Computed values

CsTlTiF6 in P3m1, -3% uniaxial strain along [11-20] by PBEsol → average transverse strain 1.341 %
perovskite MgKH₃ by PBEsol → theoretical E_gap 2.39 eV
GeWO₅ in Amm2 by PET-OMat-S (machine-learned potential) → bulk modulus K 166 GPa
HfTiCN in P4/mmm by PBEsol → atomic volume 10.7 Å³/atom
MnNa₂RbF₅ in P4/mbm by PBE+U → atomic volume 16.2 Å³/atom
GeBiSb₃Te₇ in P3m1, -1.5% biaxial strain in the (0001) plane by SCAN → theoretical lowest direct band-gap energy E_dir 0.400 eV
PtS₂ in P-3m1 by r²SCAN (remark: doubtful: so small a gap may close between the k-points) → theoretical E_gap 0.07 eV [lab value: band gap 0.95 eV (layer-type structure)]
orthorhombic BaBr2 in Pnma by HSE06@PBE → theoretical lowest direct band-gap energy E_dir 5.337 eV
LaPd2Sb2 in P4/nmm by PBE → unit cell dimension a 4.693 Å, length of lattice vector c 10.57 Å, mass density 8.492 g/cm3, average nearest-neighbor distance ⟨dNN⟩ 2.818 Å, shortest center-to-vertex distance in the Pd coordination polyhedron 2.614 Å, d_max from Pd to its first coordination shell 2.706 Å [lab value: a = 4.568, c = 10.266 Å (CaBe2Ge2 type, polycrystal, x-ray diffraction)]
In₂AsSb in P-4m2, +3% biaxial strain in the (001) plane by PBEsol → strain component in the direction normal to (001) -3.519 %
Pb₃Ge₅ in Pmm2 by PBEsol → average DOS within approximately ±0.2 eV of the Fermi level 0.199 states/eV per atom
BiSnCuPd in P3m1 by r²SCAN → theoretical E_gap 0.00 eV
VTiO₄ in Pc by PET-OMat-S (machine-learned potential) → lowest Γ-point phonon frequency excluding acoustic modes (imaginary reported as negative) 63.94 cm-1
Mo₃WS₈ in Pmm2, +1% biaxial strain in the (010) plane by r2SCAN+D3(BJ) → unit cell dimension a 3.201 Å, b 12.29 Å, length of lattice vector c 5.544 Å, mass density 5.542 g/cm3, average nearest-neighbor distance ⟨dNN⟩ 2.407 Å, shortest center-to-vertex distance in the W coordination polyhedron 2.403 Å
BaSrHfZrO6 in R-3m, -1% uniaxial strain along [1-100] by PBEsol → theoretical E_gap 3.29 eV
PtPdSi in P-62m by r2SCAN+SOC → atomic volume 14.4 Å³/atom
AlYN₂ in P3m1, on the lattice of InAlN2 by PBEsol → average nearest-neighbor distance ⟨dNN⟩ 1.931 Å, average nearest-neighbor distance at the 4-coordinate Y site 2.137 Å
WBi₂Te₆ in R-3, at 1.5 GPa by MACE-MPA-0 (machine-learned potential) → atomic volume 31.6 Å³/atom
delta-NbN by RPBE → average DOS within approximately ±0.2 eV of the Fermi level 0.478 states/eV per atom, average band velocity magnitude at EF 8.199 10⁵ m/s, energy relative to the WC-type phase 186.6 meV atom⁻¹
WNbO₄ in Cmmm, -2.4% uniaxial strain along [100] by PBEsol → elastic strain energy 12.38 meV atom⁻¹, longitudinal stress in uniaxial tension (+) or compression (−) -14.77 GPa
B2NAs in P-6m2 by rev-vdW-DF2 → mass density 3.428 g/cm3, average nearest-neighbor distance ⟨dNN⟩ 1.764 Å, unit cell dimension a 3.055 Å, length of lattice vector c 6.627 Å, average nearest-neighbor distance at the 3-coordinate As site 1.764 Å
BaH₂ in Pnma by PBE0@PBE → theoretical E_gap 4.37 eV
CoMnC₂O₆ in R-3, -2.25% biaxial strain in the (0001) plane by AM05 → total magnetic moment per atom 0.20 μB per atom
RuSi₂ in Fm-3m by r²SCAN → atomic volume 15.0 Å³/atom
RbPF6 in R-3 by r2SCAN+D4 (remark: without LO-TO splitting) → highest-frequency Γ mode without LO–TO splitting 807 cm-1
NiMnP in P-62m, +0.8% biaxial strain in the (10-10) plane by LDA → theoretical E_gap 0.00 eV
Sn₃S₂Se in P-3m1, on the lattice of Pb3S2Se by LDA → VRH shear modulus G 31.03 GPa, Hill Young's modulus EH 76.03 GPa, C11 85.57 GPa, C12 21.75 GPa, C13 31.70 GPa, C33 73.45 GPa
AlGaTi₂ in Pmm2 by WC → average DOS within approximately ±0.4 eV of the Fermi level 0.770 states/eV per atom
MoW₂S₄Se₂, freestanding sheet, +1% biaxial strain in its plane by HSE06@PBE → theoretical E_gap 2.23 eV
HfCoPtSi2 in I-4m2 by SevenNet-0 (machine-learned potential) → ΔHf -0.79 eV atom⁻¹
2H-WSSe, +2% biaxial strain in the (0001) plane by GW (G0W0@LDA) → theoretical E_gap 1.23 eV [lab value: WSSe (P3m1): optical gap 1.9 eV (film, 1 layer, 0 K, photoluminescence)]
Mn7Pt15Zn6 in P-3m1 by PBE → unit cell dimension a 5.531 Å, length of lattice vector c 15.80 Å